First-principles data

Formula  Space group  Case  Functional  Remark  Result  observed
Fe-langasite Sr3Fe3Si2SbO14  -  spins parallel  WC  -  largest spin moment on one atom 4.013 μB  Sr3Fe3Si2SbO14 (P321): ordered moment 4.31 μB (for Fe, 1.8 K, neutron powder diffraction)
MnBiO4  I41/amd, #141  spins up-up-down-down  DFT (r2SCAN)  -  largest spin moment on one atom 1.746 μB; energy relative to the parallel start 3.650 meV per Mn atom  -
Rb2CrCl2Br2  I4/mmm  spins alternating (110) planes  MVS  -  largest spin moment on one atom 3.714 μB  -
Na2BiFeO4  P2/m  -  AM05  -  largest spin moment on one atom 3.795 μB  -
NaTbTe2  R-3m, #166  -  PBEsol+SOC  -  largest spin moment on one atom 5.652 μB; largest orbital moment on one atom, in size 1.393 μB  -
Pb3RuFe2O9  P4/mmm  -  hybrid DFT (HSE06)  -  largest spin moment on one atom 3.923 μB  -
NaCrTe2  R-3m, #166  -  hybrid DFT (HSE06)  -  largest spin moment on one atom 3.439 μB  -
InCuFe2Te4  I-42m, #121  -  hybrid DFT (HSE06)  -  largest spin moment on one atom 3.369 μB  -
TlCoCl3  P63/mmc  spins parallel  MS-B86bl  -  largest spin moment on one atom 2.581 μB  -
Ca2NiO4  I4/mmm, #139  spins alternating (001) planes  hybrid DFT (HSE06)  doubtful: the run may have ended in a false, metastable or unconverged electronic or spin state  largest spin moment on one atom 0.179 μB  -
Rb4OsO4  C2/m, #12  -  HSEsol  -  largest spin moment on one atom 1.372 μB  -
Ba4TiRu3O12  R-3m, #166  at 2.5 GPa  DFT (r2SCAN)  -  largest spin moment on one atom 1.126 μB  -
AmOBr  -  nanosheet  WC  -  largest spin moment on one atom 5.691 μB  -
K2MnFeC6N6  Fm-3m, #225  -  hybrid DFT (HSE06)  -  largest spin moment on one atom 4.556 μB  -
C6H18Cr2N12  R-3  at 4 GPa  DFT (LDA)  -  largest spin moment on one atom 2.897 μB  -
CrCdO6I  P-31c, #163  spins alternating (0001) planes  TASK  -  largest spin moment on one atom 3.012 μB  -
BaFeS2O8  P-3m1  -  vdW-DF  -  largest spin moment on one atom 3.618 μB  -
MnGe2O5  P-1, #2  -  TPSSh  not the ground state  largest spin moment on one atom 4.578 μB  -
RbCrTeO6  P312, #149  at 5 GPa  M06-2X  -  largest spin moment on one atom 1.403 μB  -
TlAgMnSnCl6  R3, #146  on the lattice of TlAgMnSnBr6  DFT (LDA)  -  largest spin moment on one atom 4.248 μB  -
CsScMnI6  P312, #149  -  DD-r²SCANH  -  largest spin moment on one atom 4.597 μB  -
VAu4  C2/m  +1.2% shear strain between [010] and [100]  hybrid DFT (HSE06)  doubtful: the result may have an error that comes from the set-up or the analysis  largest spin moment on one atom 2.562 μB  unstrained VAu4 (I4/m): ordered moment 1 μB (for V, pulsed-field magnetization)
MgCdCoAs2O8  P1  -  AM05  -  largest spin moment on one atom 2.577 μB  -
Ba3NiO4  R-3c, #167  -  DFT (r2SCAN)  -  largest spin moment on one atom 1.369 μB  -
Cs2NaFeBr6  Fm-3m, #225  -  DFT (r2SCAN)  not the ground state  largest spin moment on one atom 4.005 μB  -
Li14Mn2O9  P-3, #147  +3% biaxial strain in the (0001) plane, other dimensions held  r²SCAN+rVV10  -  largest spin moment on one atom 4.011 μB; energy relative to the unstrained cell 9.307 meV/atom; mean in-plane stress, positive in tension 5.029 GPa  -
ScTiTa2O8  P2  on the lattice of LuScTa2O8  mBEEF  -  largest spin moment on one atom 0.928 μB  -
Sn2NiF6  P-3  spins ferromagnetic  B3LYP  -  largest spin moment on one atom 1.758 μB  -
BiTl2FeO6  P1, #1  spins 120° spiral  DFT-PBEsol  -  largest spin moment on one atom 3.596 μB; energy relative to the parallel start -58.21 meV per Fe atom  -
Ba2MnZnO2SeS  P3m1, #156  on the lattice of Sr2MnZnO2SeS  SOGGA  -  largest spin moment on one atom 4.196 μB  -
O'3-NaNiO2  C2/m  -1.5% biaxial strain in the (001) plane  DFT (r2SCAN)  -  largest spin moment on one atom 0.836 μB; energy relative to the unstrained cell 4.647 meV/atom; mean in-plane stress, positive in tension -5.075 GPa  unstrained NaNiO2 (monoclinic Jahn-Teller distorted layered structure, C2/m): ordered moment 1 μB (powder, for Ni, neutron diffraction)
HNiOF  R3m, #160  spins parallel  hybrid DFT (HSE06)  -  largest spin moment on one atom 1.737 μB  -